DFT results

Formula, Symmetry, System, measured, Functional, Remark, Result
hafnium titanium oxide (Hf3TiO8), "P4/mmm, No. 123", same cell size and shape as Hf3ZrO8, -, PBE, -, computed band gap 1.33 eV
Ti-W-Ta compound TiW2Ta2, "Cm, No. 8", "ε_[001] = -1.2%, uniaxial", -, PBE, -, lattice constant a 13.41 Å; lattice constant b 4.584 Å; lattice constant c 2.779 Å; density 15.24 g/cm³; mean distance to the nearest neighbour 2.767 Å; shortest distance from W to its first shell of neighbours 2.759 Å
Sc2AlN3, P-3m1, +2.4% uniaxial strain along [0001], -, HSE06, -, computed smallest direct gap 2.966 eV
In2ScAl2N5, R3m, -, -, PET-OMat-S (machine-learned potential), -, elastic constant C44 46.16 GPa; Poisson's ratio (Hill average) 0.309; longitudinal speed of sound in a polycrystal 6.839 km/s; transverse speed of sound in a polycrystal 3.593 km/s; elastic Debye temperature 501.8 K
ScInN2, R-3m, +2.4% uniaxial strain along [1-100], -, r2SCAN, -, computed band gap 2.23 eV
cubic GaN, -, -2.4% (110) biaxial strain, unstrained GaN (P63mc): volume = 11.52 Å³/atom (diffraction), PBE, -, volume 11.5 Å³/atom
CoPt2NiSi4, Pm, "+1.5% biaxial strain in the (001) plane, other dimensions held", -, PBEsol, -, computed band gap 0.00 eV
yttrium niobium oxide (YNbO4), "P-4m2, No. 115", -, -, PBE, doubtful, mean electron effective mass 0.64 m_e
SiGe2N4, "P21/m, No. 11", -, -, PBEsol+D3, -, computed band gap 2.86 eV
gallium aluminum nitride (Ga2AlN3), "P3m1, No. 156", -, "Ga2AlN3 (alloy, P63mc): band gap = 4.09 eV (film, photoluminescence peak)", GW (G0W0 from PBE), -, computed band gap 3.38 eV
tungsten molybdenum sulfide (WMoS4), "Pm, No. 6", +2.4% (001) biaxial strain, -, PBEsol, -, density of states within about 0.4 eV of the Fermi level 0.317 states/eV per atom
SnSbF, "P-6m2, No. 187", -, -, PBEsol, -, formation energy -0.76 eV/atom